Simulation summary

hybrid DFT (HSE06) gives MnBe2F6 (C2/c) a computed energy gap of 6.17 eV.

hybrid DFT (HSE06) gives CuAg5Br8 (I-4) a computed energy gap of 0.00 eV.

r2SCAN+rVV10 predicts that NpLiRbCl5 (C2/c) has a computed energy gap of 1.92 eV.

r2SCAN+rVV10 gives C10H6O4 (P21/c) a computed energy gap of 1.88 eV.

hybrid DFT (HSE06) gives LuOI (P4/nmm) a computed energy gap of 4.20 eV.

hybrid DFT (HSE06) predicts that BaYMnTe4 (P21/m) has a computed energy gap of 0.58 eV.

DFT (r2SCAN) gives Sn4Au3PtCa2 (P-4m2) a computed energy gap of 0.00 eV.

hybrid DFT (HSE06) gives CuK2CsO2 (I4/mmm) a computed energy gap of 2.93 eV.

hybrid DFT (HSE06) predicts that Ga2O5P (P-1) has a computed energy gap of 5.21 eV.

hybrid DFT (HSE06) gives HfUAcO6 (P-31c) a computed energy gap of 3.86 eV.

hybrid DFT (HSE06) predicts that ZrTiI6 (C2/m) has a computed energy gap of 1.36 eV.

hybrid DFT (HSE06) gives BaHfAs2 (R-3m) a computed energy gap of 0.00 eV.

hybrid DFT (HSE06) predicts that RbNaSnO3 (C2/c) has a computed energy gap of 3.76 eV.

hybrid DFT (HSE06) gives Ca4GeBr4 (C2/m) a computed energy gap of 0.98 eV.

hybrid DFT (HSE06) predicts that TiRbCsS3 (C2/m) has a computed energy gap of 2.54 eV.

hybrid DFT (HSE06) predicts that BiP2O7 (P21/c) has a computed energy gap of 0.00 eV.

DFT (r2SCAN) predicts that AgY4 (I4/m) has a computed energy gap of 0.00 eV.

hybrid DFT (HSE06) predicts that K6Cl5F (C2/m) has a computed energy gap of 6.56 eV.

r2SCAN+rVV10 predicts that NpLiCl6 (C2/m) has a computed energy gap of 1.00 eV.

r2SCAN+rVV10 predicts that Tl2LaAcSe4 (P2/m) has a computed energy gap of 1.91 eV.

hybrid DFT (HSE06) predicts that Sn2NpLiBr8 (P2/m) has a computed energy gap of 3.17 eV.

hybrid DFT (HSE06) predicts that NpCrMn2O8 (Cmm2) has a computed energy gap of 1.94 eV.

hybrid DFT (HSE06) gives Li3Cu4SnO8 (C2/m) a computed energy gap of 0.00 eV.

hybrid DFT (HSE06) gives RbKAgAs (Ama2) a computed energy gap of 1.85 eV.

hybrid DFT (HSE06) gives β-SnSe a computed energy gap of 0.48 eV. Experiment gives SnSe (Pnma) a band gap of 0.86 eV (300 K, indirect).

hybrid DFT (HSE06) gives UKSi2O7 (P4/mbm) a computed energy gap of 4.01 eV.

hybrid DFT (HSE06) gives CuFr5O2Se (P4/mmm) a computed energy gap of 1.53 eV.

hybrid DFT (HSE06) predicts that Ti2Mg2CaO7 (Imm2) has a computed energy gap of 3.95 eV.

hybrid DFT (HSE06) predicts that CdBa2Te3 (Pnma) has a computed energy gap of 2.16 eV.

hybrid DFT (HSE06) gives NbYSr2O6 (Pn-3) a computed energy gap of 4.77 eV. Experiment gives NbYSr2O6 (P21/c) a band gap of 3.9 eV (powder, diffuse reflectance).

hybrid DFT (HSE06) gives Cs3RhO3 (Cmcm) a computed energy gap of 2.42 eV.

hybrid DFT (HSE06) gives HfPtNiO6 (P42nm) a computed energy gap of 0.70 eV.